First-principles data

formula & space group & theory & calculated band gap [eV] & expt. \\
\hline
ordered Ge$_{0.8}$Sn$_{0.2}$Se$_{0.6}$Te$_{0.4}$ & R3m & HSE06 & 0.6 & - \\
Zn3CdS4 & Amm2 & r2SCAN & 2.3 & Cd0.25Zn0.75S (alloy, P63mc): band gap 3.2 eV (film, optical absorption) \\
hexagonal YPdAl & P-62m & HSE06 & 0.0 & - \\
lead sulfide PbS$_{2}$ & Fd$\bar{3}$m & PBEsol & 0.2 & - \\